Task: estimate the PET-OMat-S+D3(BJ) (machine-learned potential) result for Zn$_4$CdMgTe$_6$ [#156].
Answer: elastic constant C44 13.76 GPa, Poisson's ratio (Hill average) 0.327, longitudinal speed of sound in a polycrystal 3.512 km/s, transverse speed of sound in a polycrystal 1.782 km/s and elastic Debye temperature 191.3 K

Task: estimate the SCAN+rVV10 result for rubidium iron chloride (RbFeCl3) [No. 221] (-0.75% axial strain in the [001] direction).
Answer: largest spin moment on one atom 3.490 μB
In experiments on unstrained RbFeCl3 (P63/mmc), the ordered moment is 2 μB (for Fe, 1.6 K, neutron powder diffraction).

Task: estimate the MACE-MPA-0 (machine-learned potential) result for cubic calcium titanium trioxide [#221].
Answer: energy of formation -3.23 eV per atom
Experimentally, CaTiO3 (Pnma) has a formation enthalpy of -1660.6 kJ/mol (298 K).

Q: What does r2SCAN give for CuCoRu$_2$Al$_4$ [#38]?
A: The computed band gap is 0.00 eV.

Task: estimate the PBEsol result for GaIn$_5$P$_6$ [#156] (-2% biaxial strain in the (0001) plane).
Answer: volume 23.8 Å³ per atom

Q: What does r2SCAN give for Ni$_4$Ta$_3$ [#139] (-0.8% biaxial strain in the (110) plane)?
A: The volume is 13.5 Å³ per atom.

Q: What does rev-vdW-DF2 give for Pd$_3$Ni$_3$Ta$_2$Mg$_4$ [#123]?
A: The energy of formation is -0.36 eV per atom.

Q: What does HSEsol give for OsKRbO$_2$F$_4$ [#8] (at 4 GPa)?
A: The computed band gap is 3.12 eV.

Task: estimate the r2SCAN result for NiPt$_5$Fe$_6$ [#71].
Answer: volume 13.5 Å³ per atom

Task: estimate the LDA result for cubic double perovskite barium yttrium niobate (+0.5% uniaxial strain along [111]) (remark: doubtful).
Answer: hole mass (harmonic mean over directions) 1.375 m_e

Task: estimate the PBEsol result for CrN4RuTi2 [P3m1].
Answer: computed band gap 0.00 eV

Q: What does PET-MAD-S 1.6 (machine-learned potential) give for BeCu2ZrS4 [Ama2]?
A: The energy of formation is -1.05 eV per atom.